Task: estimate the PET-OMat-S (machine-learned potential) result for C1 Si6 Sn1 (space group No. 160).
Answer: elastic stiffness constant C$_{44}$ 47.18 GPa, polycrystalline Poisson's ratio ν (Hill average) 0.261, Vickers hardness H$_V$ from an empirical formula 7.734 GPa, polycrystalline longitudinal sound velocity 6.966 km/s, v$_t$ (polycrystal) 3.959 km/s and Debye characteristic temperature from elastic data 491.0 K

Q: What does PBE give for carborundum (space group No. 8)?
A: The mean bond length between the C site and its 4 nearest neighbours is 1.840 Å.

Task: estimate the HSE06 result for GeBiSb3Te7 (space group P3m1) (remark: doubtful: the step to a band edge, which was taken from another method's bands, may not hold here).
Answer: calculated minimum vertical band gap 0.466 eV

Q: What does AM05 give for cubic strontium zirconium trioxide (space group No. 221)?
A: The electron band mass is 0.49 m_e.

Task: estimate the LDA result for PtAu (space group P-6m2) (remark: doubtful: it includes the strain energy of another functional's geometry).
Answer: energy relative to the Pm phase -5.27 meV/atom

Q: What does vdW-DF-cx give for Cd2 Hg1 S3 (space group No. 119)?
A: The average volume per atom is 25.7 Å^3/atom.

Task: estimate the PBE result for Ge1 O6 Si2 (space group No. 5).
Answer: shortest O nearest-neighbour distance 1.638 Å and maximum first-shell O–neighbour separation r$_{max}$ 1.769 Å

Q: What does r²SCAN+D3(BJ) give for ordered Sn$_{0.5}$Si$_{0.5}$O$_2$ (space group No. 65) (ε$_{biax}$ = +0.8% in the (001) plane)?
A: The strain-induced change in total energy is 1.495 meV/atom and the average in-plane stress (tensile positive) is 3.647 GPa.

Task: estimate the PBE0@PBE result for ordered Sn$_{0.2}$Si$_{0.8}$C (space group No. 82) (P = 3 GPa).
Answer: calculated band-gap energy 3.12 eV

Task: estimate the PBEsol+D3(BJ) result for trigonal tellurium (space group No. 152) (ε$_{biax}$ = +2% in the (0001) plane).
Answer: min. optical phonon freq. at Γ (imag. as negative) 82.27 cm-1

Task: estimate the optB88-vdW result for Nb1 O8 Ta2 Ti1 (space group No. 65) (remark: doubtful: it includes the strain energy of another functional's geometry).
Answer: formation energy -3.16 eV/atom

Task: estimate the PBE+SOC result for indium monoantimonide-I (remark: without LO-TO splitting).
Answer: maximum zone-center phonon frequency (no LO-TO splitting) 164 cm-1
When InSb (F-43m) is measured, the highest zone-centre phonon is 179.6 cm⁻¹ (zincblende, 300 K, polarized micro-Raman).

Q: What does PBE give for a sheet of WMoTe4?
A: The electron affinity (EA) is 3.67 eV.

Q: What does GFN1-xTB (tight binding) give for zirconium(IV) selenide (space group No. 164) (+2% uniaxial strain parallel to [1-100]) (remark: doubtful: it relaxed to a cell whose proportions differ from the given one's by over 8%)?
A: The strain-induced change in total energy is 2.136 meV/atom and the uniaxial stress (tension positive) is 1.416 GPa.

Q: What does PET-OMAD-S (machine-learned potential) give for cubic barium metatitanate (-2.4% uniaxial strain parallel to [111])?
A: The strain-induced change in total energy is 6.985 meV/atom and the uniaxial stress (tension positive) is -7.508 GPa.

Q: What does rigid-ion Morse (force field) give for high-temperature clinoenstatite (magnesium metasilicate) (space group No. 15) (ε$_{biax}$ = -0.5% in the (010) plane)?
A: The strain-induced change in total energy is 0.389 meV/atom and the average in-plane stress (tensile positive) is -1.113 GPa.